Simulation summary

Within rVV10, a Bi_Se center in pyrite-type palladium diselenide (6.25% Bi-doped) is found to have a density of states within about 0.4 eV of the Fermi level of 0.565 states/eV per atom.
Within DFT-LDA, zinc-blende CdSe (space group F-43m) is found to have a mean electron effective mass of 0.04 m_e. As measured, CdSe (F-43m) has an electron mass of 0.119 m_e (film, doped, 10.5 nm, 4.2 K, cyclotron resonance).
Within DFT (PBEsol), a (100) slab of O4 Ti1 V1 (space group I-4m2) (t_film = 3.8 Å) (remark: doubtful: it includes the strain energy of another functional's geometry) is found to have a surface energy of 0.60 J/m2.
The (0001) surface of NaMo3S3 (space group P63/m) (8.9 Å film) was studied in DFT-LDA (remark: doubtful: it includes the strain energy of another functional's geometry), where its surface energy equals 1.27 J/m2.
Within rev-vdW-DF2, a sheet of ZnSiTe3 (space group R3m) (2 layers) is found to have a density of states within about 0.2 eV of the Fermi level of 0.426 states/eV per atom.
A (11-20) slab of Bi1 In2 (space group P-6m2) (t_film = 8.1 Å) was studied in PET-MAD-S 1.6 (machine-learned potential), where its surface energy equals 0.27 J/m2.
Within r2SCAN meta-GGA, Cl2 H4 Mn1 O2 (space group C2/m) (remark: not the ground state) is found to have a mean distance from Cl to its 2 nearest neighbours of 2.212 Å.
Within DFT (PBEsol), a (10-10) slab of Co1 Ni2 O3 (space group P-3m1) (t_film = 5.0 Å) is found to have a mean distance to the nearest neighbour of 1.817 Å, a distance between the film's outermost nuclei of 5.538 Å and a shortest distance between two atoms of 1.791 Å.
P substituting for C (next to 2 Hf and 4 Ta) in HfTa3C4 (space group Pm-3m) (1 in 16) was studied in r2SCAN+D3(BJ)-ATM, where its density of states within about 0.4 eV of the Fermi level equals 0.298 states/eV per atom.
A (110) slab of gallium monophosphide (t_film = 5.8 Å) was studied in HSE06@PBE, where its ionization energy equals 5.86 eV. As measured, the (110) surface of GaP (F-43m) has an ionisation energy of 6.01 eV ((110) face).
A neutral W vacancy (next to 6 S) in W2S3Se (space group P3m1) (24-atom cell) was studied in PBE+D3(BJ), where its mean outward shift of the defect site's first shell of neighbours equals 0.012 Å and its largest shift of a host atom equals 0.084 Å.
Within DFT (PBEsol), Co substituting for Ni (14-fold site) in Mg3Ni20B6 (space group Fm-3m) (1 in 20) is found to have a net spin moment of the cell of 1.611 μB and a largest spin moment on one atom of 1.056 μB.